Within r2SCAN, CuFe (P-6m2, No. 187) ((10-10) biaxial strain, ε = -1%) is found to have a total magnetic moment per atom of 1.39 μB per atom. In the lab, unstrained CuFe (alloy, Fm-3m) shows a saturation moment per atom of 1.162 μB (0 K, saturation magnetization). ordered Mg0.5Zn0.5SiAs2 (I-4, No. 82) (uniaxial strain ε = -3.6% along [110]) was studied in LDA, where its hole effective mass (harmonic mean over directions) equals 0.197 m₀. A sheet of TiSn2S6 (+0.75% biaxial strain in its plane) was studied in PET-OMAD-S (machine-learned potential), where its strain energy per atom equals 1.068 meV/atom and its mean in-plane 2D stress (positive = tensile) equals 0.608 N/m. Within PBE, Ca2NbO6Sc (P4/mmm, No. 123) is found to have an enthalpy of formation of -3.16 eV atom⁻¹. ilmenite cadmium metastannate was studied in PBE+D3 (remark: doubtful: it includes the strain energy of another functional's geometry), where its enthalpy of formation equals -1.52 eV atom⁻¹. Ba2AlTaO6 (barium aluminum tantalate) (P4/mmm, No. 123) was studied in r2SCAN (remark: doubtful), where its hole effective mass (harmonic mean over directions) equals 1.458 m₀. Within PBEsol, SnGeTe2 (R-3m) (+2% biaxial strain in the (11-20) plane) (remark: doubtful: the gap is so narrow that the bands may be crossed or inverted) is found to have a computed minimum direct energy gap of 0.158 eV. ordered In0.5Ga0.5As0.5Sb0.5 (R3m, No. 160) was studied in optB88-vdW, where its V/N equals 30.6 A^3/atom. AlSb (aluminum antimonide) (Pmmn, No. 59) was studied in r2SCAN (remark: doubtful), where its V/N equals 23.5 A^3/atom. In experiments on AlSb (F-43m), the volume is 28.86 Å³/atom (diffraction). C2TaZr (P4/mmm, No. 123) was studied in PBEsol, where its V/N equals 11.7 A^3/atom. Within PBEsol, ordered BaZr0.5Ti0.5O3 (P4mm, No. 99) is found to have an enthalpy of formation of -3.31 eV atom⁻¹. Within LDA, HfSSe (P-3m1, No. 164) (external pressure of 8 GPa) (remark: without LO-TO splitting) is found to have a highest Γ-point phonon frequency of 353 cm^-1. Within LDA, As4Cl4P2Pb3 (P3m1, No. 156) (remark: doubtful: it includes the strain energy of another functional's geometry) is found to have an enthalpy of formation of -0.15 eV atom⁻¹. Within PBE0@PBE, ordered W0.75Mo0.25O3 (Amm2, No. 38) (uniaxial strain ε = +1.2% along [010]) is found to have a computed band gap Eg of 2.59 eV. Ag5NiSn2 (Pmmn, No. 59) ((100) biaxial strain, ε = -0.8%) was studied in PET-OMat-S (machine-learned potential), where its strain energy per atom equals 0.723 meV/atom and its mean biaxial stress (tension positive) equals -0.776 GPa. tetragonal cesium superoxide (I4/mmm, No. 139) (external pressure of 2 GPa) was studied in LDA (remark: without LO-TO splitting), where its highest Γ-point phonon frequency equals 1214 cm^-1. Experiment gives CsO2 (I4/mmm) at ambient pressure a highest zone-centre phonon of 1134 cm⁻¹ (powder, 295 K, Raman).